DFT results

DFT-PBEsol predicts that CsO₃Cl (space group Pnma) (+3.6% biaxial strain in the (001) plane) has a volume per atom of 22.9 Å3/atom. Experiment gives unstrained CsO3Cl (R3m) a volume of 19.67 Å³/atom (298 K, diffraction).
DFT-r2SCAN gives LaBiGa2O6 (space group I-42m) a calculated band gap of 2.92 eV.
DFT-PBE predicts that Zr₃Mn₈Si (space group P3m1) (+1.2% uniaxial strain along [0001]) has a net spin moment of 0.11 Bohr magnetons per atom.
DFT-PBE gives Pr₂CrIr₅C₂ (space group P4/mbm) an E_form of 0.13 eV/atom.
DFT-PBE predicts that Li₂CuAl₃O₆ (space group C2/m) has a lattice parameter a of 11.21 Å, a cell length b of 2.893 Å, a cell length c of 7.482 Å, a ρ_calc of 3.779 g/cm³, a mean nearest-neighbor separation of 1.909 Å and a ∠(a, c) of the conventional cell of 112.9 °.
PBE0@PBE gives Ga₃LuO₆ (space group R3) a calculated minimum direct band gap of 5.250 eV.
DFT-PBEsol gives LiLaZnAs₂ (space group Pmmm) (at 5 GPa) (remark: doubtful) a near-Fermi-level density of states (DOS, window half-width ≈ 0.2 eV) of 0.298 states/eV per atom.
DFT-r2SCAN gives LiPb₂ReO₆ (space group Fm-3m) an E_form of -1.65 eV/atom.
DFT-PBEsol predicts that Sr₂RuNbO₆ (space group I4/m) (-1.5% biaxial strain in the (001) plane, other dimensions held) has a near-Fermi-level density of states (DOS, window half-width ≈ 0.2 eV) of 0.326 states/eV per atom, a spin polarization P close to the Fermi level of -71.36 %, a largest single-site spin moment (m_max) of 0.726 μB, a total energy per atom referenced to zero strain of 7.728 meV/atom and an average of the two in-plane principal stresses (tension taken as positive) of -6.925 GPa.
RPBE gives W₃MoO₁₂ (space group I4mm) (at 6 GPa) (remark: doubtful: the gap is so narrow that the bands may be inverted) a conduction-band effective mass of 0.23 mₑ.
SevenNet-l3i5 (machine-learned potential) gives NiPtAl₃ (space group P3m1) a bulk elastic modulus of 153 GPa.
DFT (LDA) predicts that In₃Ga₂Al₂P₇ (space group R3m) (+2.4% biaxial strain in the (10-10) plane) has a conduction-band effective mass of 0.10 mₑ.
DFT-PBEsol gives Lu2Sc3N5 (space group Immm) an E_form of -2.07 eV/atom.
DFT-PBE predicts that cubic ZnTe (+2.4% biaxial strain in the (001) plane, other dimensions held) has a mean nearest-neighbor separation of 2.719 Å, a shortest center-to-vertex distance in the Zn coordination polyhedron of 2.719 Å and a first-shell Zn bond distance (max.) of 2.719 Å.
EAM (force field) predicts that orthorhombic TaNi₃ (+1.5% uniaxial strain along [001]) has a total energy per atom referenced to zero strain of 1.490 meV/atom and a σ_uniaxial (tensile > 0) of 2.576 GPa.
DFT (LDA) gives CoNiGe4 (space group R-3m) (+0.5% uniaxial strain along [0001]) a volume per atom of 14.4 Å3/atom.
DFT-PBEsol gives Ti₃NO₃ (space group R-3m) a ρ_calc of 4.576 g/cm³, a mean nearest-neighbor separation of 1.928 Å, a lattice parameter a of 6.010 Å, a cell length c of 14.31 Å and an average distance from the Ti site to the atoms in its nearest-neighbour shell of 2.025 Å.
DFT-PBEsol gives YInNi₂O₆ (space group R3) (on the lattice of BiInNi2O6) a mean nearest-neighbor separation of 1.994 Å and a ⟨d⟩ from the Y site to its 6 NNs of 2.306 Å.
DFT-PBE gives Nb₂Ti₂CN (space group Pm) a ρ_calc of 6.388 g/cm³, a mean nearest-neighbor separation of 2.121 Å, a lattice parameter a of 4.967 Å, a cell length b of 3.095 Å, a cell length c of 5.200 Å and a ∠(a, c) of the conventional cell of 90.26 °.
DFT-r2SCAN gives Ti4PtNi3Si4 (space group Pm) a lattice parameter a of 6.190 Å, a cell length b of 3.676 Å, a cell length c of 7.077 Å, a ρ_calc of 6.961 g/cm³, a mean nearest-neighbor separation of 2.404 Å and a ∠(a, c) of the conventional cell of 90.38 °.
DFT-PBEsol gives SnGe9 (space group Imm2) (+1.6% uniaxial strain along [001]) a near-Fermi-level density of states (DOS, window half-width ≈ 0.2 eV) of 0.037 states/eV per atom, a total energy per atom referenced to zero strain of 1.450 meV/atom and a σ_uniaxial (tensile > 0) of 1.321 GPa.
SevenNet-0 (machine-learned potential) gives Ti2SnSiO8 (space group Pmmm) a bulk elastic modulus of 216 GPa.
DFT-PBEsol predicts that MgZn5STe5 (space group P3m1) has an E_form of -0.48 eV/atom.
PET-OMat-S (machine-learned potential) gives La₄Y₂O₉ (space group C2/m) (-1.5% biaxial strain in the (001) plane) a total energy per atom referenced to zero strain of 5.209 meV/atom and an average of the two in-plane principal stresses (tension taken as positive) of -3.606 GPa.